HgSnSe (space group P3m1); LDA; elastic tensor component C44 23.21 GPa; Hill-averaged Poisson ratio 0.317; polycrystalline longitudinal sound velocity 2.663 km s⁻¹; aggregate shear-wave velocity V_S 1.378 km s⁻¹; Θ_D (elastic) 156.8 K
Pb3MgS3Se (space group R3m); PBEsol; incompressibility 62 GPa
GaAl3As3Sb (space group R3m); GFN1-xTB (tight binding); G_H 24.68 GPa; Young's modulus (Voigt–Reuss–Hill average) 64.42 GPa; elastic tensor component C11 98.14 GPa; elastic tensor component C12 43.33 GPa; elastic tensor component C13 33.85 GPa; elastic tensor component C33 81.09 GPa
Ba2Sr2AsSbI2 (space group P2/m), constrained to the Ba2Sr2AsSbBr2 lattice; HSE06; ⟨d_NN⟩ 3.258 Å; average distance from the I site to its 6 nearest neighbors 3.569 Å
Ca5Se4Te (space group I4/m), ε_biax = -3% in the (001) plane; r2SCAN; cell parameter a 9.239 Å; lattice constant c 6.107 Å; theoretical density 4.102 g cm⁻³; ⟨d_NN⟩ 2.871 Å; shortest bond length from Te to its first coordination sphere 3.026 Å; first-shell Te bond distance (max.) 3.054 Å
Na4CaSb2 (space group R-3m); PBEsol; atomic volume 28.0 Å^3/atom
Sr2Ag3In (space group Cm); r2SCAN; cell parameter a 11.14 Å; length of lattice vector b 4.921 Å; lattice constant c 7.868 Å; theoretical density 6.385 g cm⁻³; ⟨d_NN⟩ 3.001 Å; lattice parameter β (conventional cell) 132.3 deg
YAgS2 (space group P-3m1); r2SCAN; m_e* 0.61 mₑ
NbW2Mo9 (space group Immm), -1.5% biaxial strain in the (010) plane; PET-OMat-S (machine-learned potential); strain energy per atom 9.682 meV atom⁻¹; ⟨σ_∥⟩ (tension positive) -6.618 GPa
Cu5Pb (space group R32); SevenNet-0 (machine-learned potential); elastic tensor component C44 22.41 GPa; Hill-averaged Poisson ratio 0.420; polycrystalline longitudinal sound velocity 3.572 km s⁻¹; aggregate shear-wave velocity V_S 1.329 km s⁻¹; Θ_D (elastic) 184.1 K
B19 TiAu, ε_biax = -3% in the (100) plane; PBEsol+DMFT; highest long-lived on-site d-electron moment in the paramagnetic (PM) phase 0.509 μ_B; largest unscreened (instantaneous) d-shell local moment 1.724 μ_B; mass enhancement factor 1.519
BaSrFe2O6 (space group Fm-3m); HSE06 (remark: without LO-TO splitting); highest Γ-point phonon frequency 484 cm^-1
La4Ni3Ir (space group Pm); PBEsol; incompressibility 38 GPa
Ge3Si5 (space group P-43m); PET-OMAD-S (machine-learned potential); E_form 0.01 eV/atom
8H-SiC (space group P63mc), +1.5% uniaxial strain along [1-100]; r2SCAN; calculated band gap 2.03 eV; vs experiment: unstrained SiC (8H, P63mc): band gap = 2.86 eV (indirect, exciton gap)
Ag2CdSiS4 (space group Pmn21); r2SCAN; calculated smallest direct gap 1.519 eV; vs experiment: band gap = 2.56 eV (powder, diffuse reflectance)